DFT results

With optB86b-vdW, we obtain for Cr1 Fe1 Ni1 Zn1 (space group P4mm) a volume of 12.4 Å³ per atom.
Calculations on Al1 In2 N4 Y1 (space group I4/mmm) (at 4 GPa) with DFT-PBE yield a volume of 12.2 Å³ per atom.
With DFT-PBEsol, we obtain for Ba1 Hf2 O6 Sr1 (space group Imm2) (at 10 GPa) a volume of 13.2 Å³ per atom.
Calculations on Ge3 Si1 (space group P-6m2) (+1% uniaxial strain along [0001]) with DFT (LDA) yield a volume of 22.0 Å³ per atom.
Calculations on InCuO (space group C2/c) with PBE+D3(BJ) yield a volume of 18.5 Å³ per atom.
Calculations on B3 Ga1 N2 P2 (space group Pmm2) with GFN1-xTB (tight binding) yield a volume of 15.3 Å³ per atom.
Calculations on V1 W1 (space group I41/amd) (-4.5% biaxial strain in the (001) plane) with PET-MAD-S 1.6 (machine-learned potential) yield a volume of 14.0 Å³ per atom.
Calculations on orthorhombic PtSi with PET-OMat-S (machine-learned potential) yield a volume of 15.3 Å³ per atom. In the lab, it shows a volume of 14.79 Å³/atom (diffraction).
Calculations on Al1 Cu2 Ga1 O4 (space group P-3m1) (-3% biaxial strain in the (0001) plane) with TPSS yield a volume of 10.1 Å³ per atom.
Calculations on Hf3CoRu2B3 (space group Amm2) (+2% biaxial strain in the (100) plane) with DFT-PBEsol yield a volume of 12.6 Å³ per atom.
With DFT-PBE, we obtain for VCo2AlO6 (space group R3) (remark: doubtful) a volume of 9.3 Å³ per atom.
With PBE+U, we obtain for Co1 F7 Rb1 Sn1 (space group Cmcm) a volume of 14.9 Å³ per atom.